TiMnF6 in Fm-3m, No. 225 | PBEsol+SOC | total magnetic moment per atom: 0.62 μB/atom
Mn2LaGeSi in I4mm, No. 107, AFM, alternating (110) planes | GGA-PBEsol | total magnetic moment per atom: 0.00 μB/atom
AlIrU in P-62m, No. 189 | HSEsol | total magnetic moment per atom: 0.72 μB/atom; vs experiment: saturation moment per atom 0.32 μB (magnetization)
ScTiBr6 in R-3, No. 148 | PBEsol+SOC | total magnetic moment per atom: 0.13 μB/atom
TaSn2MnO8 in Cmmm, No. 65 | AM05 | total magnetic moment per atom: 0.33 μB/atom
LaCr2Si2 in I4/mmm, -1.6% uniaxial strain along [110] | GGA-PBEsol | total magnetic moment per atom: 0.00 μB/atom
Ni6Fe5Ge in Immm, No. 71 | r²SCAN | total magnetic moment per atom: 1.48 μB/atom
TiAlO3 in Pnma, -1.5% uniaxial strain along [010] | r²SCAN | total magnetic moment per atom: 0.20 μB/atom